Simulation summary

CaPt2In3 (space group C2/m); DFT (r2SCAN); B0: 89 GPa
B1 magnesium oxide; r2SCAN+U; surface oxygen vacancy formation energy: 6.80 eV
mullite-type YMn2O5; r2SCAN+rVV10; volume per atom: 10.8 Å^3/atom
orthorhombic praseodymium scandate (PrScO3) (space group Pnma, No. 62); hybrid DFT (HSE06) (remark: 4f levels left out); calculated Eg: 6.10 eV; vs experimental value: band gap = 4.74 eV
Cu3Hg2Ga3Te8 (space group P-4); r2SCAN+rVV10; ρ: 6.58 g cm⁻³; energy above the convex hull of competing phases: 11 meV/atom; cohesive energy Ec: 2.96 eV per atom
rhombohedral Bi4Te3S3 (space group R3m, No. 160); HSE06+D3; E_form: -0.33 eV per atom
monoclinic SbB15Se16 (space group Cm, No. 8), spin polarization neglected; r2SCAN+D4; volume per atom: 17.3 Å^3/atom
Pd5Ge (space group C2/m), (023) surface; RPBE; surface energy: 1.03 J m-2
orthorhombic Sc2Nb3Si3 (space group Cmcm, No. 63); DFT (r2SCAN); shear modulus G: 91 GPa; Young modulus: 226 GPa
monoclinic Ca4GeN4 (space group P2_1/c, No. 14), interstitial Al atom (Al_i); a hydrogen-like model (on r2SCAN's band mass) (remark: a hydrogen-like estimate); donor ionization energy: 0.02 eV
hexagonal NdPt3Ga2(21-32) surface (space group P6/mmm, No. 191); DFT (r2SCAN); surface energy: 1.35 J m-2
trigonal Y2CI2 (space group P-3m1, No. 164), interstitial H atom (H_i); r2SCAN+rVV10, against HSE06's band edges; H⁺ interstitial formation energy at the valence band edge: -0.80 eV
tetragonal Y5P4S (space group I4/mmm, No. 139); r2SCAN+rVV10; mean specific surface energy of the Wulff polyhedron: 0.96 J m-2; equilibrium morphology flatness: 1; elongation of the equilibrium crystal habit: 1.07; particle sphericity from the Wulff construction: 0.81; 5 nm particle formation energy: -1.815 eV per atom
rhombohedral PbCd2I6 (space group R-3, No. 148); r2SCAN+rVV10; E_form: -0.71 eV per atom
hexagonal Ba2RhAg (space group P6_3/mmc, No. 194); vdW-DF-cx; E_form: -0.14 eV per atom
rhombohedral Sm2Co5Ga2 (space group R-3m, No. 166); DFT (r2SCAN); shear modulus G: 51 GPa; Young modulus: 132 GPa
CdIn4P4Se (space group R3m); r2SCAN+rVV10; net magnetic moment μ: 0.00 μB/atom
monoclinic La2MgSnO6 (space group P2_1/c, No. 14); an estimate of Ce³⁺'s light (r2SCAN+U ΔSCF and a learned potential's force constants, scaled to measurement); estimated Eem (Ce³⁺, 5d→4f): 3.49 eV
hexagonal La5Pb3 (space group P6_3/mcm, No. 193); DFT (r2SCAN); ρ: 7.68 g cm⁻³; energy above the convex hull of competing phases: 0 meV/atom; cohesive energy Ec: 4.26 eV per atom; DOS at EF: 0.51 per eV per atom
monoclinic ZnAl10O16(010) surface (space group Cm, No. 8); DFT (r2SCAN); surface energy: 1.84 J m-2
monoclinic CrPSe3 (space group C2/m, No. 12); r2SCAN+rVV10 (remark: the magnetic order is undecided); net magnetic moment μ: 0.60 μB/atom
orthorhombic BaHoAgTe3 (space group Cmcm, No. 63); DFT (r2SCAN); B0: 38 GPa
orthorhombic Cs2AgTaS4 (space group Fddd, No. 70); DFT (r2SCAN); net magnetic moment μ: 0.00 μB/atom
orthorhombic CoSn4 (space group Ccce, No. 68); DFT (r2SCAN); volume per atom: 22.4 Å^3/atom
Ta2Mo3 (space group I4/mmm), (110) surface; DFT (r2SCAN); adsorption energy of the undissociated H2O molecule with the r²SCAN meta-GGA: -0.76 eV
tetragonal Lu2Ag2Sn(111) surface (space group P4/mbm, No. 127); DFT (r2SCAN) (remark: perhaps lowered by a distortion); surface energy: 1.13 J m-2
orthorhombic Sr5Rh14B10(111) surface (space group Fmmm, No. 69); DFT (r2SCAN); surface energy: 1.69 J m-2
trigonal Mg2CdO3 (space group P-3m1, No. 164); DFT (r2SCAN); ε_STH − ε_VBM: 1.25 eV; self-trapping energy for holes: 0.39 eV; energy level above the VBM of a hole self-trapped on O: 1.25 eV
tetragonal DyCoSn2 (space group P4/nmm, No. 129); r2SCAN+rVV10; volume per atom: 21.4 Å^3/atom
PbCd3Zn8Te12 (space group P1); DD-RSH-CAM with spin-orbit coupling; calculated Eg: 1.62 eV
triclinic Sr3Al3N5 (space group P-1, No. 2); r2SCAN+rVV10; E_form: -1.35 eV per atom
monoclinic Sr3Ge2N2 (space group P2_1/m, No. 11); DFT (r2SCAN); volume per atom: 22.3 Å^3/atom; vs experimental value: volume = 22.34 Å³/atom (diffraction)